First-principles data

| formula | symmetry | system | experiment | functional | remark | result |
|---|---|---|---|---|---|---|
| orthorhombic Cu1 Rh1 S4 Sn1 | #74 | at a temperature of 300 K | - | r2SCAN meta-GGA | - | κL 7.5 W/mK; phonon thermal conductivity of the isotopically pure crystal 7.6 W/mK; phonon thermal conductivity κph in grains of size 100 nm 3.6 W/mK; lattice thermal diffusivity αL 3.8 mm²/s; volumetric heat capacity at constant volume 1.98 MJ/(m³ K); heat-capacity-weighted anharmonic phonon linewidth as a percentage of frequency 1.3 |
| orthorhombic-I HfO2 | #61 | - | HfO2 (P21/c): Debye temperature = 484 K (polycrystal, from elastic constants, from sonic-resonance elastic moduli) | r2SCAN meta-GGA | - | phonon cutoff frequency 784 cm⁻¹; DOS-weighted average phonon frequency ωav 369 cm⁻¹; Debye temp. (from avg. phonon frequency) 708 K; widest gap in the phonon density of states 0 cm⁻¹; zero-point energy 68.6 meV per atom; cv at 298 K 0.268 J/(g K) |
| triclinic MnPO3F·2H2O | #2 | - | - | r²SCAN+U+rVV10 | - | F_vib(50 K) 157 meV per atom; F_vib(100 K) 156 meV per atom; F_vib(200 K) 149 meV per atom; F_vib(298 K) 136 meV per atom; F_vib(600 K) 68 meV per atom; F_vib(1000 K) -68 meV per atom |
| monoclinic Ba1 O11 Ti5 | #14 | electrons as charge carriers | - | HSE06 hybrid DFT | - | thermopower S with 1e+18 carriers/cm³ at 600 K -694 μV/K; thermopower S with 1e+19 carriers/cm³ at 600 K -496 μV/K; thermopower S with 1e+20 carriers/cm³ at 600 K -300 μV/K; thermopower S with 1e+21 carriers/cm³ at 600 K -120 μV/K |
| cubic Ca4 O19 Ta6 | #197 | - | - | r2SCAN meta-GGA | - | average on-site IFC (Ca) 88 N/m; average on-site IFC (Ta) 489 N/m; average on-site IFC (O) 223 N/m |
| tetragonal ordered CdTe0.5S0.5 | #115 | - | - | r²SCAN+rVV10 and r²SCAN | - | max. longitudinal piezo coefficient e 0.20 C/m²; maximum longitudinal piezoelectric strain coefficient 5.1 pC/N; maximum shear piezoelectric response d_shear 9.2 pC/N; abs(dh) 0.0 pC/N; effective g33 along the optimum direction 55.9 mV m/N; largest electromechanical coupling k_t² 0.6 % |
| BaGaAlS4 | P4/nbm | - | - | r²SCAN+rVV10 | - | F_vib(50 K) 42 meV per atom; F_vib(100 K) 38 meV per atom; F_vib(200 K) 22 meV per atom; F_vib(298 K) -4 meV per atom; F_vib(600 K) -124 meV per atom; F_vib(1000 K) -341 meV per atom |
| tetragonal Ag1 B1 O2 | #122 | at a temperature of 300 K | - | r2SCAN meta-GGA | - | median mean free path Λ of thermal energy carriers 23 nm; median group speed of heat-conducting phonon modes 3.3 km/s; median phonon scattering time for heat-carrying modes 12 ps |
| monoclinic C12H2AgCl2N4 | #13 | - | - | r²SCAN+rVV10 | - | phonon cutoff frequency 3192 cm⁻¹; DOS-weighted average phonon frequency ωav 763 cm⁻¹; Debye temp. (from avg. phonon frequency) 1463 K; widest gap in the phonon density of states 934 cm⁻¹; zero-point energy 141.9 meV per atom; cv at 298 K 0.748 J/(g K) |
| orthorhombic Cl1 O8 Se2 Y3 | #62 | at a temperature of 300 K | - | r2SCAN meta-GGA | - | median mean free path Λ of thermal energy carriers 16 nm; median group speed of heat-conducting phonon modes 2.3 km/s; median phonon scattering time for heat-carrying modes 7.0 ps |
| RbSm2CuS4 | Cmcm | - | - | r2SCAN meta-GGA | - | average on-site IFC (Rb) 39 N/m; average on-site IFC (Sm) 128 N/m; average on-site IFC (Cu) 55 N/m; average on-site IFC (S) 106 N/m |
| monoclinic Ba1 F12 V2 | #5 | - | - | r²SCAN+rVV10 and r²SCAN | - | max. longitudinal piezo coefficient e 0.03 C/m²; abs(dh) 0.5 pC/N; largest electromechanical coupling k_t² 0.1 %; maximum effective transverse piezoelectric coefficient e31,f 0.11 C/m²; highest figure of merit for piezoelectric energy harvesting 0.27 GPa |
| KInF4 | Pnma | - | - | r2SCAN meta-GGA | without LO-TO splitting | ω_max(Γ) 560 cm⁻¹ |
| B2 SrO | - | - | SrO (Fm-3m): volume = 14.99 Å³/atom (diffraction) | r2SCAN meta-GGA | - | V/N 14.9 Å³/atom |
| tetragonal As2 Ba2 O2 Zn3 | #139 | - | - | r²SCAN + SOC | The undoped crystal's own electrons and holes change the coefficient by 10 μV/K or more up to 10¹⁸ per cm³ at 600 K and up to 10¹⁹ at 900 K, and the second set's often at heavier doping and lower temperature too. Those values, of which some even have their sign reversed, hang on the gap, and on giving electrons and holes the same relaxation time. r2SCAN usually makes a gap too narrow. HSE06 gives these bands a gap of 0.96 eV | intrinsic carrier concentration at 300 K 1.8e+14 cm⁻³; intrinsic carrier concentration at 600 K 1.4e+17 cm⁻³; intrinsic carrier concentration at 900 K 1.7e+18 cm⁻³ |
| monoclinic Ge1 O2 | #5 | electrons as charge carriers | - | r²SCAN + SOC | - | thermopower S with 1e+18 carriers/cm³ at 300 K -400 μV/K; thermopower S with 1e+19 carriers/cm³ at 300 K -210 μV/K; thermopower S with 1e+20 carriers/cm³ at 300 K -67 μV/K |